awaruite (Ni3Fe), (111) plane strained biaxially by +4.5% by rMS-RPBEl → net magnetization 1.3 μB per atom; vs experiment: unstrained Fe0.25Ni0.75 (Pm-3m): saturation moment per atom = 1.22 μB (single crystal, 300 K, atomically ordered, volume magnetization)
NbCo4Pt in F-43m, (001) plane strained biaxially by +3% by GGA-PBEsol → mass per unit volume 11.69 g/cc, average nearest-neighbor distance 2.452 Å, shortest Co–neighbor distance in the first coordination shell 2.330 Å, longest Co bond length in the first coordination shell 2.418 Å, strain perpendicular to the (001) plane -2.550 %
UAu2 in Cmmm by rev-vdW-DF2 → N(E) within ~0.4 eV of E_F 1.543 states/eV per atom, highest spin magnetic moment among all atomic sites 2.406 μ_B; vs experiment: UAu2 (P6/mmm): ordered moment = 1 μB (for U, 2 K, magnetometry and neutron diffraction)
W2V2STe7 in P3m1 by rev-vdW-DF2 → N(E) within ~0.4 eV of E_F 0.424 states/eV per atom, spin polarization around the Fermi energy -6.00 %, highest spin magnetic moment among all atomic sites 0.827 μ_B
RhCo3Ni2Ga6 in I4/mmm, (110) plane strained biaxially by +3% by GGA-PBEsol (remark: doubtful: the cells may be in different spin or electronic states, so their differences needn't come from the stated change) → N(E) within ~0.4 eV of E_F 0.603 states/eV per atom
CrAl3 in I4/mmm, -2% [001] uniaxial strain by LDA (remark: not the ground state) → net magnetization 0.4 μB per atom
MoNi2Si2 in I4/mmm by SevenNet-l3i5 (machine-learned potential) (remark: without LO-TO splitting) → maximum zone-center phonon frequency (no LO-TO splitting) 599 cm^-1
Ca2Cu2ZnO2S2 in I4/mmm by r²SCAN → V/N 15 Å^3/atom
MoSiGe in P3212, (11-20) plane strained biaxially by +1.5% by GGA-PBEsol → V/N 14 Å^3/atom
Pt2Cu7 in Immm by MACE-MPA-0 (machine-learned potential) → V/N 13 Å^3/atom
Ca2MnGe2O7 in P-421m by PBE+U → V/N 15 Å^3/atom
InGa7Te2Se6 in P3m1 by PET-OMAD-S+D3(BJ) (machine-learned potential) → formation energy -0.4 eV/atom